{"formula": "Ba2PbGeO6", "sg": "P4/mmm", "xc": "SevenNet-l3i5 (machine-learned potential)", "mean atomic volume [Å³ per atom]": 14.7}
{"formula": "Al2S3", "sg": "Pna21", "xc": "r²SCAN", "mean atomic volume [Å³ per atom]": 18.3}
{"formula": "CuTiO3", "sg": "Pnma", "xc": "r²SCAN", "mean atomic volume [Å³ per atom]": 10.0}
{"formula": "bromoform (CHBr3)", "sg": "P63", "case": "at 4.5 GPa", "xc": "rVV10", "mean atomic volume [Å³ per atom]": 19.2}
{"formula": "Pt7Li3", "sg": "C2/m", "xc": "GGA-PBEsol", "mean atomic volume [Å³ per atom]": 14.0}
{"formula": "Zr2Mn3Ga", "sg": "R-3m", "case": "at 5 GPa", "xc": "r²SCAN", "mean atomic volume [Å³ per atom]": 14.2}
{"formula": "Bi5As4Te", "sg": "Immm", "xc": "BEEF-vdW", "mean atomic volume [Å³ per atom]": 29.8}
{"formula": "Ti5Mo4Ir", "sg": "P4/mmm", "xc": "MACE-MPA-0 (machine-learned potential)", "mean atomic volume [Å³ per atom]": 15.7}
{"formula": "Al4NBi3", "sg": "Amm2", "case": "at 4 GPa", "xc": "r²SCAN", "mean atomic volume [Å³ per atom]": 20.8}
{"formula": "NaBrF2", "sg": "R-3m", "case": "-1.2% biaxial strain in the (0001) plane", "xc": "PET-OMat-S (machine-learned potential)", "mean atomic volume [Å³ per atom]": 18.8}
{"formula": "Pt2In", "sg": "P63/mmc", "xc": "MACE-MPA-0 (machine-learned potential)", "mean atomic volume [Å³ per atom]": 17.2}
{"formula": "CF4", "sg": "Cmc21", "case": "at 1 GPa", "experiment": "CF4 (C2/c) at ambient pressure: volume 13.32 Å³/atom (diffraction)", "xc": "HSE06+D3", "mean atomic volume [Å³ per atom]": 12.4}
{"formula": "C4H5ClN2O4", "sg": "P21/c", "experiment": "volume 10.63 Å³/atom (294 K, diffraction)", "xc": "rVV10", "mean atomic volume [Å³ per atom]": 10.0}
{"formula": "TbTlS2", "sg": "R-3m", "xc": "MACE-MPA-0 (machine-learned potential)", "mean atomic volume [Å³ per atom]": 26.8}
{"formula": "Mg3Zn3S4Se2", "sg": "P3m1", "case": "+1% uniaxial strain along [1-100]", "xc": "GGA-PBEsol", "mean atomic volume [Å³ per atom]": 22.0}
{"formula": "Sr2PtAuGa12", "sg": "I4/mmm", "case": "+2% biaxial strain in the (100) plane", "xc": "HISS", "mean atomic volume [Å³ per atom]": 20.1}
{"formula": "W3MoO12", "sg": "I4mm", "case": "-2.4% uniaxial strain along [100]", "xc": "GGA-PBEsol", "mean atomic volume [Å³ per atom]": 13.7}
{"formula": "Tl2TeCl4I2", "sg": "I4/m", "xc": "GGA-PBEsol", "mean atomic volume [Å³ per atom]": 31.8}
{"formula": "Ti6AgSe8", "sg": "R-3", "xc": "HSE", "mean atomic volume [Å³ per atom]": 21.7}
{"formula": "AgCd2GaSe4", "sg": "Cm", "case": "-1% biaxial strain in the (010) plane", "xc": "GGA-PBEsol", "mean atomic volume [Å³ per atom]": 26.1}
{"formula": "CrHfF6", "sg": "I4/mmm", "xc": "SevenNet-0 (machine-learned potential)", "mean atomic volume [Å³ per atom]": 17.8}
{"formula": "BAlN2", "sg": "Pca21", "xc": "PET-MAD-S 1.6 (machine-learned potential)", "mean atomic volume [Å³ per atom]": 7.8}
{"formula": "BeTiIrAl", "sg": "F-43m", "xc": "GGA-PBEsol", "mean atomic volume [Å³ per atom]": 13.2}
{"formula": "Al2CO", "sg": "R-3m", "xc": "GGA-PBEsol", "mean atomic volume [Å³ per atom]": 10.0}
{"formula": "Tl2CuMnCl6", "sg": "C2/m", "case": "spins parallel", "xc": "GGA-PBEsol", "mean atomic volume [Å³ per atom]": 22.2}
{"formula": "C3H2F6O4S2", "sg": "P21", "case": "at 4 GPa", "experiment": "C3H2F6O4S2 (P21) at ambient pressure: volume 13.13 Å³/atom (294 K, diffraction)", "xc": "HSE06+D3", "mean atomic volume [Å³ per atom]": 10.4}
{"formula": "Cd3Se2Te", "sg": "P3m1", "xc": "OFR2", "mean atomic volume [Å³ per atom]": 30.2}
{"formula": "C16H10ZnN4O2", "sg": "P-1", "case": "at 6 GPa", "xc": "HSE06+D3", "mean atomic volume [Å³ per atom]": 8.2}
{"formula": "AgLi2LaBi2", "sg": "P-3m1", "xc": "HSE", "mean atomic volume [Å³ per atom]": 24.2}
{"formula": "Ru6PtPd", "sg": "Fm-3m", "xc": "DFT-LDA", "mean atomic volume [Å³ per atom]": 13.3}
{"formula": "Nb11W", "sg": "Immm", "xc": "GFN1-xTB (tight binding)", "mean atomic volume [Å³ per atom]": 18.7}
{"formula": "Rh2CoSb", "sg": "I4/mmm", "xc": "GGA-PBEsol", "mean atomic volume [Å³ per atom]": 14.2}